Computed values

Ho6BiO12 in R-3 by r²SCAN -> average volume per atom 14 Å³/atom
BiTeBr (bismuth tellurium bromide) in P3m1, no. 156 by r2SCAN+rVV10 -> average volume per atom 35 Å³/atom
TiLiKSe3 in C2/c, no. 15 by r2SCAN+rVV10 -> average volume per atom 25 Å³/atom
ordered LaSe0.75S0.25 in Pm-3m, no. 221 by r2SCAN+rVV10 -> average volume per atom 27 Å³/atom
Gd2RuSi2 in C2/m by r²SCAN -> average volume per atom 20 Å³/atom
MnLi2Ge3O8 in R-3m, no. 166 by r2SCAN+U -> average volume per atom 10 Å³/atom
Nb2Sc4Si3C3 in C2/c, no. 15 by r²SCAN -> average volume per atom 15 Å³/atom
Bi3Ba2 in Pnna, no. 52 by r2SCAN+rVV10 -> average volume per atom 39 Å³/atom; vs experiment: Bi3Ba2 (Immm): volume = 38.43 Å³/atom (293 K, diffraction)